DFT results

Formula, Symmetry, System, Method, Remark, Result, measured
rhombohedral PbS₄SiZn, "R3m, No. 160", at 4.5 GPa, PBE+D3(BJ), -, lattice constant a 3.459 Å; lattice constant c 40.36 Å; density 5.110 g/cm³; mean distance to the nearest neighbour 2.387 Å; shortest distance from Pb to its first shell of neighbours 2.607 Å; longest distance from Pb to its first shell of neighbours 2.607 Å, -
ScGe2SbSe5, P3m1, -, PBE0, -, computed band gap 1.60 eV, -
hexagonal CuNi, "P6̄m2, No. 187", -, LAK, doubtful: it includes the strain energy of another functional's geometry, energy relative to the CuPt type structure 15.14 meV/atom, -
cubic BiKO₆Ti₂, "Fm3̄m, No. 225", -, mBJ, doubtful, hole mass (harmonic mean over directions) 1.647 m_e, -
monoclinic HfN₃Ti₂, "C2/m, No. 12", Immm order, DFT (PBE), -, lattice constant a 5.343 Å; lattice constant b 9.256 Å; lattice constant c 3.088 Å; density 8.427 g/cm³; mean distance to the nearest neighbour 2.148 Å, -
delafossite AgAlO₂, "R3̄m, No. 166", -, DFT (PBE), -, density 6.405 g/cm³; mean distance to the nearest neighbour 2.105 Å; lattice constant a 2.893 Å; lattice constant c 17.90 Å; mean distance from the Ag site to its 6 nearest neighbours 2.607 Å, "a = 2.887, c = 18.316 Å (3-layer polytype, powder XRD)"
cubic LiMn₄NaS₈, "F4̄3m, No. 216", +1% biaxial strain in the (110) plane, PET-OMat-S (machine-learned potential), -, "energy relative to the unstrained cell 0.470 meV/atom; mean in-plane stress, positive in tension 0.489 GPa", -
trigonal N₂SiZn, "P3m1, No. 156", -, DFT (PBEsol), -, mean electron mass 0.23 electron masses, -
tetragonal O₈Pb₅Zn₃, "P4mm, No. 99", on the lattice of Zn3Sn5O8, r²SCAN+rVV10, -, computed smallest direct gap 0.862 eV, -
tetragonal BO₄Sb, "I4₁/amd, No. 141", -, SevenNet-0 (machine-learned potential), -, elastic constant C44 115.4 GPa; Poisson's ratio (Hill average) 0.261; longitudinal speed of sound in a polycrystal 7.771 km/s; transverse speed of sound in a polycrystal 4.417 km/s; elastic Debye temperature 692.2 K, -
hexagonal Au₅Ba, "P6/mmm, No. 191", "+4.5% uniaxial strain along [1-100], other dimensions held", DFT (PBEsol), -, "energy relative to the unstrained cell 11.91 meV/atom; uniaxial stress, positive in tension 4.110 GPa", -
triclinic Pb₃Si₅, "P1, No. 1", on the lattice of Sn3Si5, r²SCAN+rVV10, -, computed band gap 0.00 eV, -